Simulation summary

MgLa₂HfO₆ in R3, no. 146 was studied in r2SCAN, where its volume equals 13.0 Å³ per atom.
MgIn2S4 in P63mc (-0.5% uniaxial strain along [1-100]) was studied in r²SCAN+D3(BJ), where its volume equals 23.3 Å³ per atom. Experiment gives unstrained MgIn2S4 (Fd-3m) a volume of 21.80 Å³/atom (diffraction).
Within PET-OMAD-S (machine-learned potential), ordered Sc₂.₅Al₀.₅BN₄ in P3m1, no. 156 (3 GPa) is found to have a volume of 11.5 Å³ per atom.
Within HSE06, Sr₄SnS₅ in I4/m, no. 87 is found to have a volume of 27.1 Å³ per atom.
Within r2SCAN, Nb₂VC in P6₃/mmc, no. 194 is found to have a volume of 14.5 Å³ per atom.
Within WC, Zr₂AuIn₃ in R-3m, no. 166 is found to have a volume of 20.7 Å³ per atom.
Within PET-OMAD-S (machine-learned potential), Ta2B in I4/mcm (+1.5% biaxial strain in the (001) plane) is found to have a volume of 13.6 Å³ per atom. Experiment gives unstrained Ta2B (I4/mcm) a volume of 13.56 Å³/atom (diffraction).
ordered Mg₀.₅Cd₀.₅Y₃In₂ in P4/mmm, no. 123 was studied in HSE06, where its volume equals 26.5 Å³ per atom.
Within HSE06+D3, C₆H₄BrNO₂ in P1, no. 1 (2 GPa) is found to have a volume of 10.5 Å³ per atom.
Within r2SCAN, SrLi₂Ni in Cmcm, no. 63 is found to have a volume of 22.4 Å³ per atom.
Within PBEsol, Hg₃Zn₄Te₇ in R3m, no. 160 (R3m-type order, 43% pairs of dissimilar atoms) is found to have a volume of 30.7 Å³ per atom.
Within MACE-MPA-0 (machine-learned potential), LaAlTa2O8 in P2 is found to have a volume of 12.4 Å³ per atom.
CdIn4P4Se in R3m was studied in r2SCAN, where its volume equals 26.3 Å³ per atom.
Ga₂AlN₂P in P3m1, no. 156 (15 GPa) was studied in PET-OMat-S (machine-learned potential), where its volume equals 12.7 Å³ per atom.
YNbSe₄ in I4₁/a, no. 88 was studied in PBEsol, where its volume equals 25.4 Å³ per atom.
Within r²SCAN+D3(BJ), C₂₀H₁₈N₄ in P-1, no. 2 is found to have a volume of 9.3 Å³ per atom. When it is measured, the volume is 9.88 Å³/atom (296 K, diffraction).
MnPb₄ in Fmmm, no. 69 was studied in r2SCAN (remark: not the ground state), where its volume equals 29.7 Å³ per atom.
SrPd₃Li₂ in P6/mmm, no. 191 was studied in SCAN, where its volume equals 17.4 Å³ per atom.
Within r²SCAN+D3(BJ), HfZrTaSe₆ in P3m1, no. 156 (-0.5% isotropic strain within the (0001) plane) is found to have a volume of 23.9 Å³ per atom.
Within MACE-MPA-0 (machine-learned potential), Pd₅Si₂ in C2/c, no. 15 is found to have a volume of 15.0 Å³ per atom.
NbMo3C4 in Fmm2 was studied in r2SCAN, where its volume equals 10.6 Å³ per atom.
hexagonal close-packed argon was studied in rVV10, where its volume equals 33.7 Å³ per atom.
Within PET-OMAD-S (machine-learned potential), titanium monosulfide (TiS) in P-6m2, no. 187 (8 GPa) is found to have a volume of 13.6 Å³ per atom. When TiS (R-3m) at ambient pressure is measured, the volume is 14.86 Å³/atom (diffraction).
Within LDA, ordered Pb₂SnS₁.₅Se₁.₅ in Cm, no. 8 (-1.5% isotropic strain within the (100) plane) is found to have a volume of 25.4 Å³ per atom.
Within HSE06, UReB₃ in P6₃/mmc, no. 194 (+2.4% isotropic strain within the (0001) plane) is found to have a volume of 11.5 Å³ per atom. When unstrained UReB3 (P63/mmc) is measured, the volume is 11.40 Å³/atom (diffraction).
Within PBEsol, Sn₂GePb in P-6m2, no. 187 (+1.6% isotropic strain within the (10-10) plane) is found to have a volume of 33.7 Å³ per atom.
AgCd₂AlS₄ in C2, no. 5 was studied in HSE06, where its volume equals 23.4 Å³ per atom.
Within r2SCAN, PbMg₂ZnTe₄ in Pmm2, no. 25 is found to have a volume of 35.2 Å³ per atom.
PdAl in P2₁3, no. 198 was studied in r²SCAN-L, where its volume equals 14.5 Å³ per atom.
ordered Hf₀.₇₅Ti₀.₂₅Fe₂ in R3m, no. 160 (-1.5% isotropic strain within the (10-10) plane) was studied in r2SCAN (remark: doubtful), where its volume equals 13.9 Å³ per atom.
Within SevenNet-l3i5 (machine-learned potential), SrMg₂V₂O₈ in R3m, no. 160 is found to have a volume of 13.0 Å³ per atom.
HfVO₄ in C2/m, no. 12 was studied in PBEsol, where its volume equals 12.8 Å³ per atom.